DFT results

Formula; Space group; Case; Functional; CBM depth below vacuum [eV]; experiment
PbSO3; P21/m; (010) surface, 8.0 Å film; MS2; 3.4; -
wurtzite AsGa(10-10); -; 13.8 Å thin film; PBE; 3.9; AsGa (F-43m): electron affinity 4.07 eV (p-type)
galena (PbS); Fm-3m, no. 225; (001) facet, 14.9 Å thin film; revTPSS; 3.5; PbS (Fm-3m): electron affinity 4.6 eV (300 K)
β-InSe; P63/mmc; sheet, 1 layer; PBE+D3(BJ); 4.4; InSe (layered, R3m): electron affinity 4.45 eV (few layers)
Ge2Al2Se5; P-3m1; sheet, 1 layer; rVV10; 5.3; -
monoclinic S3SiZn(010); Cc, no. 9; 11.1 Å thin film; HSE06@PBE; 3.9; -
tetragonal GeSc2Te4(100); I-4m2, no. 119; 11.7 Å thin film; PBEsol; 4.4; -
B1 MgO(110); -; 4.5 Å thin film; PBE; 3.2; MgO (rocksalt, Fm-3m): electron affinity 0.85 eV (300 K)
trigonal ordered LiCl0.5Br0.5(11-20); P3m1, no. 156; 12.0 Å thin film; PBE; 1.9; -
alpha-quartz SiO2; P3221; (0001) surface, 7.3 Å film; vdW-DF; 5.1; SiO2 (phase not stated): electron affinity 0.9 eV
tetragonal Bi2O2Te(101); I4/mmm, no. 139; 3.8 Å thin film; PBE; 3.6; -
trigonal Al2GaP3(11-20); P3m1, no. 156; 3.9 Å thin film; HSE06; 3.5; -
tetragonal As2MgO6(100); P42/mnm, no. 136; 4.5 Å thin film; PBEsol; 5.9; -
orthorhombic NbO4V(100); Imm2, no. 44; 7.9 Å thin film; r2SCAN; 4.2; -
brookite (O2Ti); -; (010) facet, 13.9 Å thin film; PBEsol; 5.4; O2Ti (phase not stated): electron affinity 4 eV
t-HfO2(100); -; 7.0 Å thin film; PBE; 1.8; HfO2 (phase not stated): electron affinity 2.7 eV